Calculations on AsKS₂ in R3̄m, rhombohedral with PET-OMat-S (machine-learned potential) yield a Hill-averaged shear modulus GH of 28.62 GPa, a VRH Young's modulus of 71.11 GPa, an elastic stiffness c11 of 91.67 GPa, an elastic stiffness c12 of 21.10 GPa, an elastic stiffness c13 of 26.45 GPa and an elastic stiffness c33 of 83.03 GPa.
With DFT (LDA), we obtain for Heusler Cu₂InSc an atomic volume of 15.1 Å^3/atom. As measured, it has a volume of 16.09 Å³/atom (diffraction).
With DFT (r2SCAN), we obtain for rocksalt NZr (+3.6% isotropic strain within the (001) plane) an ab-plane electron-phonon resistivity at 300 K of 26.50 μΩ-cm, a phonon-induced electrical resistivity in the c direction at 300 K of 15.34 μΩ-cm, a λe-ph of 1.148 and an electron mean free path at 300 K of 3.400 nm. Measurements on unstrained NZr (Fm-3m) find a resistivity of 20 μΩ cm (ceramic) and an electron–phonon coupling constant of 0.627 (by McMillan's formula from the critical temperature). Measurements on unstrained NZr (fcc, Fm-3m) find a resistivity of 21 μΩ cm.
With DFT (r2SCAN), we obtain for α-Mg a DOS within ~0.2 eV of EF of 0.388 states/eV per atom.
With DFT-PBEsol, we obtain for ordered InSb₀.₅P₀.₅ in P4̄m2, tetragonal a polycrystalline shear wave velocity of 2.149 km s⁻¹ and a Debye temperature derived from elastic moduli of 230.4 K.
With DFT-PBEsol, we obtain for C₄Nb₂TaV in I4̄m2, tetragonal a DOS within ~0.2 eV of EF of 0.432 states/eV per atom, a Hill-averaged shear modulus GH of 215.4 GPa, a VRH Young's modulus of 528.9 GPa, an elastic stiffness c11 of 710.8 GPa, an elastic stiffness c12 of 131.6 GPa and an elastic stiffness c13 of 131.0 GPa.
Calculations on AlSb (under +3.6% shear between [001] and [110]) with mBJ yield a hole effective mass mh* harmonically averaged over directions of 0.239 m0. When unstrained AlSb (F-43m) is measured, the hole mass is 0.4 m_e (mean value).
With DFT-PBEsol, we obtain for ClNa an a of 5.611 Å, a crystal density of 2.198 g/cm^3 and an average nearest-neighbor distance of 2.805 Å. When ClNa (Fm-3m) is measured, a = 5.64 Å and the density is 2.2 g/cm³ (halite).
With PBE+D3(BJ), we obtain for CdCl2-type Br₂Cd (at 4 gigapascals) a (V − V0)/V0 of -12.04 %.
Calculations on CN₂Nb₂Ta in P3m1, trigonal with DFT (r2SCAN) yield an atomic volume of 11.0 Å^3/atom.
With DFT-PBEsol, we obtain for alpha-Ti (at 9 gigapascals) (remark: without LO-TO splitting) a highest Γ-point phonon frequency of 235 1/cm.
Calculations on B2 RhAl in Pm-3m with AM05 yield an atomic volume of 13.1 Å^3/atom.
With PET-OMat-S (machine-learned potential), we obtain for W2PdB2 in Immm a formation enthalpy of -0.18 eV per atom.
With DFT-PBEsol, we obtain for Pt₂Si₃ in P3̄m1, trigonal a DOS within ~0.2 eV of EF of 0.433 states/eV per atom, an intraband plasma frequency ωp (isotropic average) of 6.828 eV, a bare in-plane plasma frequency ωp,ab of 7.219 eV, a c-axis Drude plasma frequency of 5.969 eV, a bulk resistivity × MFP, directional mean of 9.229 10⁻¹⁶ Ω m² and an in-plane ρ0 × λ (⊥ c) of 8.443 10⁻¹⁶ Ω m².
Calculations on Ni₂ScSi₂ in Fmmm, orthorhombic with PET-OMAD-S (machine-learned potential) yield an incompressibility of 147 GPa.
Calculations on 2H-SiC in P63mc (at 3 GPa) with HSE03 yield a calculated min. direct gap of 4.858 eV. In experiments on SiC (cubic, F-43m) at ambient pressure, the smallest direct gap is 6.0 eV (300 K).